First-principles data

| Compound | Space group | Functional | Remark | Result | measured |
|---|---|---|---|---|---|
| ScTiFe2O6 | R3 | MACE-MPA-0 (machine-learned potential) | not the ground state | G_VRH 44.65 GPa; Young's modulus (Voigt–Reuss–Hill average) 122.5 GPa; max. Γ phonon freq. (computed cell) 623.9 cm^-1; alloy formation enthalpy from the R32 parent compounds TiFeO3 and ScFeO3 -14.14 meV atom⁻¹; νH 0.372; longitudinal acoustic velocity (polycrystalline average) 7.031 km s⁻¹ | - |
| diamond-cubic Ge | Fd-3m | MACE-MPA-0 (machine-learned potential) | - | G_VRH 42.39 GPa; Young's modulus (Voigt–Reuss–Hill average) 106.6 GPa; elastic stiffness coefficient c11 112.2 GPa; elastic stiffness coefficient c12 53.99 GPa; elastic stiffness coefficient c44 54.54 GPa; νH 0.258 | shear modulus = 54.5 GPa (isotropic aggregate from single-crystal data), Young's modulus = 128 GPa, C11 = 129.2 GPa (single crystal, 273 K, high purity), C12 = 48 GPa (diamond), C44 = 67.7 GPa (diamond, single crystal, 300 K), Poisson's ratio = 0.28 |
| CoNiGeSi | Pmn21 | PET-OMat-S (machine-learned potential) | - | G_VRH 66.49 GPa; Young's modulus (Voigt–Reuss–Hill average) 175.4 GPa | - |
| In6As5Sb | Cm | PET-OMAD-S (machine-learned potential) | - | G_VRH 24.39 GPa; Young's modulus (Voigt–Reuss–Hill average) 63.15 GPa; νH 0.295; estimated Vickers hardness (empirical correlation) 3.683 GPa; longitudinal acoustic velocity (polycrystalline average) 3.867 km s⁻¹; speed of sound (shear waves, polycrystal) 2.086 km s⁻¹ | - |
| ordered Sn0.375Si0.125Ge0.5 | P-43m | DFT (LDA) | - | G_VRH 41.37 GPa; Young's modulus (Voigt–Reuss–Hill average) 101.3 GPa; alloy formation enthalpy from the F-43m parent compounds SiGe and SnGe 26.73 meV atom⁻¹; νH 0.225; estimated Vickers hardness (empirical correlation) 6.247 GPa; longitudinal acoustic velocity (polycrystalline average) 4.598 km s⁻¹ | - |
| In4Al4AsP3Sb4 | R3m | SevenNet-l3i5+D3(BJ) (machine-learned potential) | - | G_VRH 23.43 GPa; Young's modulus (Voigt–Reuss–Hill average) 61.65 GPa; elastic stiffness coefficient c11 87.11 GPa; elastic stiffness coefficient c12 37.49 GPa; elastic stiffness coefficient c13 37.18 GPa; elastic stiffness coefficient c33 105.9 GPa | - |
| In3PAsSb | Imm2 | DFT-PBEsol | doubtful | G_VRH 23.71 GPa; Young's modulus (Voigt–Reuss–Hill average) 61.97 GPa; νH 0.307; estimated Vickers hardness (empirical correlation) 3.581 GPa; longitudinal acoustic velocity (polycrystalline average) 3.965 km s⁻¹; speed of sound (shear waves, polycrystal) 2.094 km s⁻¹ | - |
| In2Al2P3As | Pmm2 | PET-OMat-S (machine-learned potential) | - | G_VRH 36.18 GPa; Young's modulus (Voigt–Reuss–Hill average) 91.98 GPa | - |
| La2InGaO6 | R-3 | revPBE | doubtful: the cell is unstable against strain in DFT | G_VRH 24.26 GPa; Young's modulus (Voigt–Reuss–Hill average) 68.27 GPa; νH 0.407; longitudinal acoustic velocity (polycrystalline average) 4.788 km s⁻¹; speed of sound (shear waves, polycrystal) 1.896 km s⁻¹; elastic-constant Debye temperature TD 267.1 K | - |
| CdYO2Br | P21/m | MACE-MPA-0 (machine-learned potential) | - | G_VRH 16.14 GPa; Young's modulus (Voigt–Reuss–Hill average) 43.25 GPa; max. Γ phonon freq. (computed cell) 525.5 cm^-1; νH 0.340; longitudinal acoustic velocity (polycrystalline average) 3.733 km s⁻¹; speed of sound (shear waves, polycrystal) 1.840 km s⁻¹ | - |
| Ti4Ru2C3N3 | Pm | PET-MAD-S 1.6 (machine-learned potential) | - | G_VRH 122.6 GPa; Young's modulus (Voigt–Reuss–Hill average) 315.5 GPa; max. Γ phonon freq. (computed cell) 715.5 cm^-1; νH 0.286; longitudinal acoustic velocity (polycrystalline average) 7.941 km s⁻¹; speed of sound (shear waves, polycrystal) 4.345 km s⁻¹ | - |
| HfNb2C3 | Immm | PET-OMat-S (machine-learned potential) | - | G_VRH 168.6 GPa; Young's modulus (Voigt–Reuss–Hill average) 418.2 GPa; max. Γ phonon freq. (computed cell) 617.1 cm^-1; alloy formation enthalpy from the Fm-3m parent compounds HfC and NbC -19.01 meV atom⁻¹; νH 0.240; longitudinal acoustic velocity (polycrystalline average) 7.232 km s⁻¹ | - |
| lithium silver beryllium phosphide (Li3AgBe4P4) | I4mm | PET-OMat-S (machine-learned potential) | - | G_VRH 34.24 GPa; Young's modulus (Voigt–Reuss–Hill average) 88.43 GPa; max. Γ phonon freq. (computed cell) 594.3 cm^-1; alloy formation enthalpy from the P4/nmm parent compounds LiBeP and AgBeP -2.146 meV atom⁻¹; νH 0.291 | - |
| LiSbTe2 | P-3m1 | PET-MAD-S 1.6 (machine-learned potential) | - | G_VRH 17.03 GPa; Young's modulus (Voigt–Reuss–Hill average) 42.88 GPa; elastic stiffness coefficient c11 54.91 GPa; elastic stiffness coefficient c12 18.11 GPa; elastic stiffness coefficient c13 19.05 GPa; elastic stiffness coefficient c33 45.60 GPa | - |
| intermetallic RuCo5Ni | Cm | SevenNet-l3i5 (machine-learned potential) | - | G_VRH 88.59 GPa; Young's modulus (Voigt–Reuss–Hill average) 232.6 GPa | - |
| strontium hafnium lead oxide (Sr2HfPbO6) | P4/mmm | MACE-MPA-0 (machine-learned potential) | - | G_VRH 76.68 GPa; Young's modulus (Voigt–Reuss–Hill average) 193.9 GPa; elastic stiffness coefficient c11 235.2 GPa; elastic stiffness coefficient c12 102.9 GPa; elastic stiffness coefficient c13 70.54 GPa; elastic stiffness coefficient c33 276.4 GPa | - |
| intermetallic PtAu | P4/mmm | optB88-vdW | - | G_VRH 32.78 GPa; Young's modulus (Voigt–Reuss–Hill average) 93.01 GPa; mixing energy relative to Pt and Au in the Fm-3m structure 73.71 meV atom⁻¹; νH 0.419; longitudinal acoustic velocity (polycrystalline average) 3.485 km s⁻¹; speed of sound (shear waves, polycrystal) 1.303 km s⁻¹ | - |
| indium gallium aluminum phosphide (InGa2Al2P5) | Imm2 | PET-OMAD-S (machine-learned potential) | - | G_VRH 39.28 GPa; Young's modulus (Voigt–Reuss–Hill average) 100.7 GPa; νH 0.282; estimated Vickers hardness (empirical correlation) 5.931 GPa; longitudinal acoustic velocity (polycrystalline average) 5.974 km s⁻¹; speed of sound (shear waves, polycrystal) 3.294 km s⁻¹ | - |
| zinc metastannate | C2/m | DFT-PBE | - | G_VRH 33.33 GPa; Young's modulus (Voigt–Reuss–Hill average) 86.91 GPa; νH 0.304; longitudinal acoustic velocity (polycrystalline average) 4.667 km s⁻¹; speed of sound (shear waves, polycrystal) 2.478 km s⁻¹; elastic-constant Debye temperature TD 340.5 K | - |
| rock-salt SnTe | Fm-3m | r2SCAN+rVV10 | - | G_VRH 31.87 GPa; Young's modulus (Voigt–Reuss–Hill average) 77.83 GPa; elastic stiffness coefficient c11 136.2 GPa; elastic stiffness coefficient c12 1.65 GPa; elastic stiffness coefficient c44 18.32 GPa; νH 0.221 | shear modulus = 19.7 GPa (ultrasonic pulse echo), Young's modulus = 51.2 GPa (ultrasonic pulse echo), C11 = 112.5 GPa (298 K), C12 = 2.1 GPa (cubic, 293 K), C44 = 11.72 GPa (298 K), Poisson's ratio = 0.267 (isotropic average of measured elastic constants) |
| InGaNAs | P3m1 | PET-OMAD-S (machine-learned potential) | - | G_VRH 35.90 GPa; Young's modulus (Voigt–Reuss–Hill average) 94.80 GPa; elastic stiffness coefficient c11 155.4 GPa; elastic stiffness coefficient c12 63.63 GPa; elastic stiffness coefficient c13 43.10 GPa; elastic stiffness coefficient c33 181.8 GPa | - |
| zirconium indium nitride (ZrIn3N4) | Pm-3m | PET-MAD-S 1.6 (machine-learned potential) | - | G_VRH 107.7 GPa; Young's modulus (Voigt–Reuss–Hill average) 270.7 GPa; max. Γ phonon freq. (computed cell) 456.4 cm^-1; alloy formation enthalpy from the Fm-3m parent compounds InN and ZrN 95.85 meV atom⁻¹; νH 0.257; longitudinal acoustic velocity (polycrystalline average) 6.375 km s⁻¹ | - |
| YSc2N3 | P-3m1 | PET-OMat-S (machine-learned potential) | - | G_VRH 133.9 GPa; Young's modulus (Voigt–Reuss–Hill average) 320.9 GPa; elastic stiffness coefficient c11 356.1 GPa; elastic stiffness coefficient c12 92.93 GPa; elastic stiffness coefficient c13 80.85 GPa; elastic stiffness coefficient c33 373.2 GPa | - |
| ordered ZnS0.8Te0.2 | I-4m2 | PET-OMat-S (machine-learned potential) | - | G_VRH 29.22 GPa; Young's modulus (Voigt–Reuss–Hill average) 75.72 GPa; elastic stiffness coefficient c11 111.0 GPa; elastic stiffness coefficient c12 25.79 GPa; elastic stiffness coefficient c13 49.51 GPa; elastic stiffness coefficient c33 84.73 GPa | - |